Compound  Symmetry  System  Functional  Result  experimental value
alpha-Al₂O₃  -  -  GGA-PBE  volume 9 Å3/atom  volume = 8.50 Å³/atom (diffraction)
TaNbC2  P-6m2  Sb substituting for Nb, 1 in 8  r2SCAN meta-GGA  ΔE_sub 5.7 eV  -